Benchmark for Na2Zn(SO4)2·4H2O (P21/c)

### Volume
| source | value | notes |
|---|---|---|
| r2SCAN | 9.78 Å³/atom | calculated |
| lab | 9.85 Å³/atom | 170 K, diffraction |